Calculated properties

| compound | space group | case | functional | remark | calculated bandgap [eV] | experiment |
|---|---|---|---|---|---|---|
| SnBi2Te4 | I-4m2 | at 4 GPa | TPSS | - | 0.0 | - |
| ScBN₂ | R3m | at the lattice parameters of AlBN₂ | LDA | - | 2.5 | - |
| Hf₂PtNiSn₂ | R3m | +1.5% (0001) biaxial strain | MS2 | - | 0.5 | - |
| GaAlAs₂ | P3m1 | -2% (0001) biaxial strain | HSE06@PBE | - | 1.6 | - |
| MoRu₂Co₃ | P3m1 | - | PBEsol | - | 0.0 | - |
| SbNbO₄ | P2₁/c | - | HSE06@PBE | - | 3.5 | SbNbO4 (Pna21): band gap = 3.1 eV (powder) |
| CdGeSb₂Se₅ | P3m1 | -0.5% (0001) biaxial strain | HSE06@PBE | doubtful: the step to a band edge, which was taken from another method's bands, may not hold here | 0.5 | - |
| K2PdC2 | P-3m1 | - | r²SCAN+D3(BJ)-ATM | - | 1.6 | optical gap = 2.55 eV (at the absorption edge's inflection point, at an unstated temperature, by diffuse reflectance, on a powder) |